Computed values

Sn3GeSSe7, 2D slab by HSE → calculated E_gap 1.2 eV
cubic Tc (technetium) (space group Fm-3m) by r²SCAN → calculated E_gap 0.0 eV; vs lab value: Tc (P63/mmc): band gap 0 eV (a metal, no gap)
rhombohedral In3GaO6 (space group R3), uniaxial [0001] strain of +1.2% by GGA-PBE → calculated E_gap 1.2 eV
rhombohedral LiBiTi2O6 (space group R3), biaxial ε∥ = +2%, (0001) plane by r2SCAN+SOC → calculated E_gap 3.0 eV